Simulation summary

NiO in Fm-3m was studied in PBE+U, where its calculated lowest direct bandgap equals 3.48 eV. In experiments on NiO (R-3m), the band gap is 3.5 eV (4 K, optical reflectivity).

Within PBE, potassium lutetium selenide (KLuSe2) in R-3m is found to have a calculated lowest direct bandgap of 2.78 eV.

intermetallic CsAg in F-43m was studied in PBE, where its calculated lowest direct bandgap equals 1.83 eV.

lithium strontium beryllium arsenide (LiSr3BeAs3) in P21/m was studied in HSE06, where its calculated lowest direct bandgap equals 1.84 eV.

antifluorite K2O in Fm-3m was studied in PBE, where its calculated lowest direct bandgap equals 2.16 eV.

Rb2KInF6 in P21/c was studied in r2SCAN, where its calculated lowest direct bandgap equals 6.49 eV.

Within HSE06, TmScTeS2 in C2/m (remark: 4f levels left out) is found to have a calculated lowest direct bandgap of 2.44 eV.

rubidium manganese chromium oxide (RbMn3CrO8) in R3m was studied in HSE06, where its calculated lowest direct bandgap equals 2.96 eV.

rubidium potassium bismuth arsenide (RbKBiAs) in P212121 was studied in HSE06, where its calculated lowest direct bandgap equals 1.00 eV.

Within HSE06, MgBe2BP2O8(PO4) in I-4 is found to have a calculated lowest direct bandgap of 7.20 eV, a ρ of 2.73 g cm⁻³ and a ΔE vs. competing phases of 43 meV/atom.

lithium nickel fluoride (LiNiF4) in P21/c was studied in r2SCAN, where its calculated lowest direct bandgap equals 1.05 eV.

RbLu(CO3)2 in P21/m was studied in PBE0, where its calculated lowest direct bandgap equals 6.76 eV and its ρ equals 4.48 g cm⁻³.

lithium manganese nitride (LiMnN) in Fddd was studied in r2SCAN, where its calculated lowest direct bandgap equals 1.32 eV.

Within HSE06, SrPbLuTaO6 in R3 is found to have a calculated lowest direct bandgap of 4.35 eV.

potassium lead bismuth oxide (KPb2BiO6) in C2/m was studied in HSE06, where its calculated lowest direct bandgap equals 2.60 eV.

Within HSE06, copper cadmium phosphide (Cu2Cd3P10) in R3m is found to have a calculated lowest direct bandgap of 1.66 eV.